First-principles data

Calculations on Na3As-type Na3Sb (at the r2SCAN+rVV10 geometry) with CAM-B3LYP yield a calculated band gap of 3.3 eV. Experiment gives Na3Sb (P63/mmc) a band gap of 1.1 eV (hexagonal, Na3As type, n-type).
Calculations on Ni3P (space group I-4, #82) with revPBE+D3 yield a magnetization M of 0.0 μB per atom.
With r2SCAN+rVV10, we obtain for alpha-As2Te3 (space group C2/m, #12) a G_iso of 18.3 GPa, an isotropic Young's modulus of 44.6 GPa, a Poisson coefficient ν in the isotropic approximation of 0.216, an elastic modulus C11 of 39.6 GPa, an elastic modulus C12 of 8.2 GPa and an elastic modulus C13 of 8.7 GPa.
With revPBE, we obtain for YbTe (space group Fm-3m) an elastic modulus C33 of 86.5 GPa, an elastic modulus C44 of 18.4 GPa and an elastic modulus C66 of 18.4 GPa.
Calculations on CoP (space group Pnma) with AM05 yield an atomic volume of 11 Å^3/atom. In experiments on it, the volume is 11.66 Å³/atom (diffraction).
Calculations on anglesite (O4PbS) (space group Pnma, #62) with vdW-DF-cx yield an atomic volume of 13 Å^3/atom.
Calculations on FeSi-type ReSi with rVV10 yield a formation energy per atom of -0.2 eV per atom. In the lab, ReSi (P213) shows a formation enthalpy of -42.6 kJ/mol (298 K).
Calculations on aragonite (CCaO3) with r2SCAN+D3 yield an electronic contribution to the dielectric constant of 2.78. Experimentally, CCaO3 (calcite, R-3c) has an electronic permittivity of 2.683 (in the basal plane, extrapolated from visible refractive index, refractive index dispersion).
Calculations on Ba2BiInSe5 (space group Cmc2_1, #36) with MS2 yield a formation energy per atom of -1.3 eV per atom.
With rev-vdW-DF2, we obtain for Mn2SiO4 (space group Pnma) an elastic modulus C33 of 236 GPa, an elastic modulus C44 of 40.8 GPa and an elastic modulus C66 of 30.3 GPa.
With r2SCAN0, we obtain for rock-salt ClLi a formation energy per atom of -2.1 eV per atom. As measured, it has a formation enthalpy of -408.6 kJ/mol (298 K).
Calculations on Cs2AgInCl6 double perovskite (space group Fm-3m) with GGA-PBEsol yield a unit-cell parameter a of 10.385 Å. When it is measured, a = 10.47 Å (cubic double perovskite (elpasolite), 300 K, powder XRD).
Calculations on TlSe-type InSe2Tl with revTPSS yield a formation energy per atom of -0.5 eV per atom.
With rVV10, we obtain for Pd2ZrSn (space group Fm-3m) a formation energy per atom of -0.7 eV per atom.
Calculations on CeCu2Si2 (space group I4/mmm) with BEEF-vdW yield a formation energy per atom of -0.6 eV per atom.
Calculations on cubic F2Sr with HSE yield a G_iso of 34.5 GPa, an isotropic Young's modulus of 88.8 GPa, a Poisson coefficient ν in the isotropic approximation of 0.287, an elastic modulus C11 of 124 GPa, an elastic modulus C12 of 42.6 GPa and an elastic modulus C13 of 42.6 GPa. Experiment gives it a shear modulus of 35 GPa, a Young's modulus of 85 GPa (single crystal), a Poisson's ratio of 0.287 (300 K, Hill average of single-crystal elastic constants), a C11 of 125 GPa (single crystal, 298 K, adiabatic) and a C12 of 44.6 GPa (single crystal, 298 K, adiabatic).